Crystal & Symmetry & System & expt. & Method & Remark & Magnetic moment per atom [μB/atom] \\
\hline
tetragonal RuFeAl2 intermetallic & P4/mmm & under 6 GPa & - & GGA-PBEsol & doubtful & 0.20 \\
Rb3NiF6 & P-1 & - & - & r²SCAN & - & 0.10 \\
trigonal ZnMnOS & P3m1 & ε_[0001] = -2.25%, uniaxial & - & GGA-PBE & - & 1.25 \\
rhombohedral KCrS2 (potassium chromium disulfide) & R-3m & (0001) biaxial strain, ε = -1.2% & - & r²SCAN & - & 0.75 \\
tetragonal potassium copper manganese sulfide (KCuMnS2) & I-4m2 & - & - & GGA-PBE & - & 1.00 \\
monoclinic barium manganese cobalt oxide (Ba6MnCo3O12) & C2 & - & - & PBE+U & - & 0.27 \\
hexagonal molybdenum vanadium sulfide (MoVS4) & P-6m2 & under 2 GPa & - & rev-vdW-DF2 & - & 0.11 \\
Mn3CoNi4 & Cmmm & - & - & LDA & - & 1.75 \\
CoFe & R-3m & - & Fe0.5Co0.5 (Pm-3m): saturation moment per atom 2.42 μB (magnetization) & LDA & - & 0.00 \\
tetragonal Ti2BaSb2S & P4/mmm & - & - & GGA-PBEsol & - & 0.28 \\
tetragonal FeCu2GeSe4 & I-42m & - & - & LDA & - & 0.00 \\
rhombohedral vanadium chromium aluminum oxide (VCr2AlO6) & R3 & - & - & HSEsol & not the ground state & 0.80 \\
orthorhombic sodium nickel fluoride (Na2Ni2F7) & Imma & - & - & PBE+U & - & 0.09 \\
Sr2FeO3Cl & P4/nmm & +3% uniaxial strain along [110] & - & GGA-PBEsol & - & 0.62 \\
cubic CoAl (cobalt monoaluminide) & Pm-3m & lattice fixed to that of IrAl & - & GGA-PBE & - & 0.04 \\
monoclinic magnesium cadmium copper oxide (MgCdCu2O4) & Pm & shear strain of +1.2% between the [010] and [100] directions & - & GGA-PBE & - & 0.19 \\
rhombohedral chromium bismuth tin oxide (CrBi2SnO6) & R3 & - & - & GGA-PBEsol & - & 0.32 \\
pyrolusite (manganese(IV) oxide) & - & (001) biaxial strain, ε = -0.5% & - & GGA-PBEsol & - & 0.00 \\
cubic strontium hafnium iron oxide (Sr2HfFeO6) & Fm-3m & (001) biaxial strain, ε = -0.8% & - & GGA-PBEsol & - & 0.20 \\
orthorhombic FeCoNi2 intermetallic & Cmmm & lattice fixed to that of FeCoPt2 & - & rSCAN & - & 1.66 \\
hexagonal VMoS2Se2 & P-6m2 & - & - & PBE+D3(BJ) & - & 0.14 \\
tetragonal dysprosium titanium silicide (DyTiSi) & P4/nmm & - & - & r²SCAN & - & 2.04 \\
tetragonal Fe2PtPd9 intermetallic & P4/mmm & - & - & GGA-PBEsol & - & 0.78 \\
orthorhombic CoMg3Si2O8 & Pmc21 & - & - & r²SCAN & - & 0.21 \\
orthorhombic RuIrCo intermetallic & Imm2 & - & - & GGA-PBE & - & 0.27 \\
rhombohedral CrScB2O6 & R-3 & - & - & r²SCAN & - & 0.30 \\
α-MnTe & P63/mmc & -2% biaxial strain in the (0001) plane & - & LDA & - & 0.00 \\
orthorhombic calcium silver vanadium oxide (Ca2Ag3VO6) & Fddd & - & - & r²SCAN & - & 0.00 \\
orthorhombic hafnium vanadium oxide (HfVO4) & Pmn21 & - & - & r²SCAN+rVV10 & - & 0.17 \\
rhombohedral magnesium manganese aluminum sulfide (Mg2Mn3AlS8) & R-3m & - & - & GGA-PBEsol & - & 0.47 \\
Be3CoO4 & I-42m & - & - & HSE & - & 0.38 \\
hexagonal tungsten rhenium selenide (WReSe4) & P-6m2 & - & - & optB88-vdW & - & 0.09 \\